Benchmark for Na5YW4O16 (I41/a)

Volume
- calculated, DFT (r2SCAN): 13.76 Å³/atom
- expt.: 14.26 Å³/atom (300 K, diffraction)